Calculations on the (100) surface of ScZn2Ga2 in I4/mmm (7.8 Å film) with r2SCAN+rVV10 (remark: doubtful) yield a DOS within ~0.2 eV of EF of 0.587 states/eV per atom.

With DFT-PBEsol, we obtain for a (110) slab of orthorhombic HgS2Zn in #31 (10.6 Å thick) a γ_surf of 0.57 J/m².

With SOGGA, we obtain for neutral titanium on the hafnium site in tetragonal HfN6Ti5 in #123 (48-atom supercell, referenced to the pure elements) (remark: doubtful: it includes the strain energy of another functional's geometry) a defect formation energy of 0.08 eV.

With hybrid DFT (HSE06), we obtain for tin on the germanium site in orthorhombic CdGeO4Zn in #24 (substitution level 1/4) (remark: doubtful: it includes the strain energy of another functional's geometry) a substitution energy of 1.37 eV.

Calculations on MgZn5O6 in C2/m with hybrid DFT (HSE06) yield a lattice constant a of 13.13 Å, a cell parameter along the b axis of 3.017 Å and a cell parameter along the c axis of 6.028 Å.

Calculations on cubic Co3IrNb4Pb4 in #215 with DFT-PBEsol (remark: doubtful) yield a hole effective mass mh* harmonically averaged over directions of 1.310 m0.

With DFT (r2SCAN), we obtain for a (110) slab of tetragonal MgRu2Sc3 in #123 (4.5 Å thick) a γ_surf of 1.60 J/m².

Calculations on rhombohedral Ir2PdY4 in #166 with r2SCAN+D3(BJ)-ATM yield a volume per atom of 22.6 Å^3/atom.

With PET-MAD-S 1.6 (machine-learned potential), we obtain for Sr2Ag2Ga in C2/c (remark: without LO-TO splitting) a maximum zone-center phonon frequency (no LO-TO splitting) of 154 cm^-1.

With hybrid DFT (HSE06), we obtain for Ni substituting for Rh (site 2 of 2) in VRh6Al in P4/mmm (1 in 24) a DOS within ~0.4 eV of EF of 0.486 states/eV per atom.

Calculations on a neutral fluorine interstitial defect in tetragonal As3RbZn4 in #123 (32-atom supercell) with DFT (r2SCAN) yield a maximum host-atom displacement of 0.578 Å.

With DFT-PBEsol, we obtain for monoclinic BaMg10Ni4Sr in #12 a DOS within ~0.4 eV of EF of 0.576 states/eV per atom and an E_mix (ref. BaMg5Ni2 and SrMg5Ni2, both Immm) of 0.758 meV/atom.

Calculations on hexagonal CuSbU in #194 with DFT-PBEsol yield a lattice constant a of 4.876 Å and a cell parameter along the c axis of 5.580 Å.

With DFT-PBEsol, we obtain for a (110) slab of cubic AlIrMgZr in #216 (9.0 Å thick) a WF of 3.74 eV.

With HISS+SOC, we obtain for a (100) slab of monoclinic Ba2Cd2Cu2S5 in #12 (6.6 Å thick) a calculated E_gap of 2.47 eV. Experiment gives bulk Ba2Cd2Cu2S5 (C2/m) a band gap of 2.21 eV (UV-vis diffuse reflectance).

Calculations on a neutral missing lead atom (site 1 of 4) in triclinic Cd3Pb4S5Te2 in #1 (28-atom supercell, referenced to the pure elements) with DFT (r2SCAN) (remark: doubtful: it includes the strain energy of another functional's geometry) yield a defect formation energy of 1.95 eV.

With mBEEF, we obtain for a (100) slab of monoclinic As5Ga2In3 in #5 (18.7 Å thick) an ionization potential (IP) of 4.77 eV.

Calculations on monoclinic Cd2Cu4S5Si2Te3 in #6 with DFT (r2SCAN) yield a volume per atom of 22.2 Å^3/atom.

Calculations on the (110) surface of TiMnRuSn in F-43m (6.5 Å film) with MVS (remark: doubtful) yield a DOS within ~0.2 eV of EF of 0.626 states/eV per atom, a spin polarization near the Fermi level of -14.78 % and a highest spin moment of any atom of 3.903 μB.

Calculations on Na substituting for Al (site 1 of 3) in MoAl5 in P6322 (1 in 40) with DFT-PBEsol yield a substitution energy of 2.14 eV.

Calculations on a (100) slab of tetragonal Ir2La2P3Pt2 in #119 (6.1 Å thick) with DFT-PBEsol yield a γ_surf of 1.67 J/m².

Calculations on Au substituting for Ti in ilmenite NiTiO3 in R-3 (1 in 8) with SCAN0 (remark: doubtful: the run may have ended in a false, metastable or unconverged electronic or spin state) yield a calculated widest gap in the density of states around EF of 1.367 eV and a calculated highest occupied to lowest unoccupied eigenvalue gap of 0.000 eV.

With rev-vdW-DF2, we obtain for tellurium on the selenium site in rhombohedral InNi3Se2Sn in #166 (substitution level 1/8) a substitution energy of 0.73 eV.

With HISS, we obtain for a (010) slab of monoclinic AuBaScSe3 in #11 (6.1 Å thick) an ionization potential (IP) of 5.17 eV.